Computed values

Y2TiVO6 (P21/c) was studied in PBE, where its theoretical smallest valence-to-conduction band separation at the same k-point equals 0.30 eV.
Within HSE06, cubic AgCu3ZrTe4 (P-43m) is found to have a theoretical smallest valence-to-conduction band separation at the same k-point of 2.51 eV.
Within HSE06, orthorhombic LuAcS3 (Pnma) is found to have a theoretical smallest valence-to-conduction band separation at the same k-point of 1.50 eV.
Within HSE06, tetragonal Ba3Hf2ZrO9 (P4/mmm) is found to have a theoretical smallest valence-to-conduction band separation at the same k-point of 5.08 eV, a theoretical E_gap with SO coupling of 4.86 eV, a density of 7.61 g/cm^3 and an E_compound − E_competing phases of 0 meV/atom.
Within HSE06, α-Bi2O3 (P2_1/c) is found to have a theoretical smallest valence-to-conduction band separation at the same k-point of 3.51 eV. In the lab, Bi2O3 (β, tetragonal, P-421c) shows a band gap of 2.58 eV.
Within HSE06, rhombohedral Sr2GaSbO6 (R-3) is found to have a theoretical smallest valence-to-conduction band separation at the same k-point of 3.30 eV.
Within r²SCANh, cubic SnF2 (Fm-3m) is found to have a theoretical smallest valence-to-conduction band separation at the same k-point of 4.44 eV, a theoretical E_gap with SO coupling of 4.25 eV, a density of 5.29 g/cm^3 and an E_compound − E_competing phases of 161 meV/atom. In experiments on SnF2 (monoclinic, C2/c), the density is 4.87 g/cm³ (single crystal).
Within HSE06, tetragonal Li2AgAlP2 (P-4m2) is found to have a theoretical smallest valence-to-conduction band separation at the same k-point of 1.91 eV.
AgHg2InSe4 (I-42m) was studied in HSE06, where its theoretical smallest valence-to-conduction band separation at the same k-point equals 0.36 eV.
rhombohedral Bi2Ni3Mn2O12 (R3) was studied in r²SCAN, where its theoretical smallest valence-to-conduction band separation at the same k-point equals 0.38 eV.
tetragonal CsAuBr3 perovskite was studied in HSE06, where its theoretical smallest valence-to-conduction band separation at the same k-point equals 0.79 eV. When it is measured, the optical gap is 1.6 eV (distorted perovskite, optical reflectivity).
Within HSE06, HgMn4Te4 (I4/mmm) is found to have a theoretical smallest valence-to-conduction band separation at the same k-point of 2.18 eV.
Within r²SCAN, orthorhombic KVO3 (Pbcm) is found to have a theoretical smallest valence-to-conduction band separation at the same k-point of 3.45 eV. As measured, it has a band gap of 3.1 eV (powder, 295 K, diffuse reflectance).
trigonal KVMoCl6 (P3) was studied in HSE06, where its theoretical smallest valence-to-conduction band separation at the same k-point equals 2.63 eV.
trigonal LuCl3 (P-31m) was studied in HSE06, where its theoretical smallest valence-to-conduction band separation at the same k-point equals 6.62 eV.
tetragonal UNBr (P4/nmm) was studied in r²SCAN+rVV10, where its theoretical smallest valence-to-conduction band separation at the same k-point equals 0.05 eV.
cubic V2O5 (I2_13) was studied in r²SCAN+U, where its theoretical smallest valence-to-conduction band separation at the same k-point equals 3.33 eV. Measurements on V2O5 (Pmmn) find a smallest direct gap of 2.3 eV (powder, diffuse reflectance).
Within r²SCAN, rock-salt CsH is found to have a theoretical smallest valence-to-conduction band separation at the same k-point of 2.68 eV. As measured, it has a band gap of 4.4 eV (at zero pressure).
orthorhombic Rb2HfS3 (Cmc2_1) was studied in PBE, where its theoretical smallest valence-to-conduction band separation at the same k-point equals 2.96 eV.
rhombohedral LuBi3O6 (R3) was studied in HSE06, where its theoretical smallest valence-to-conduction band separation at the same k-point equals 3.36 eV.
Within HSE06, β-MnSe is found to have a theoretical smallest valence-to-conduction band separation at the same k-point of 3.22 eV. Experiment gives MnSe (F-43m) a band gap of 3.4 eV (film).
Within HSE06, CaMg2Bi2 (P-3m1) is found to have a theoretical smallest valence-to-conduction band separation at the same k-point of 1.06 eV.
chalcostibite CuSbS2 (Pnma) was studied in r²SCAN, where its theoretical smallest valence-to-conduction band separation at the same k-point equals 0.99 eV. When it is measured, the smallest direct gap is 1.6 eV (300 K, optical absorption).
monoclinic Mn2O3(OH) (C2/m) was studied in r²SCAN+U, where its theoretical smallest valence-to-conduction band separation at the same k-point equals 1.49 eV.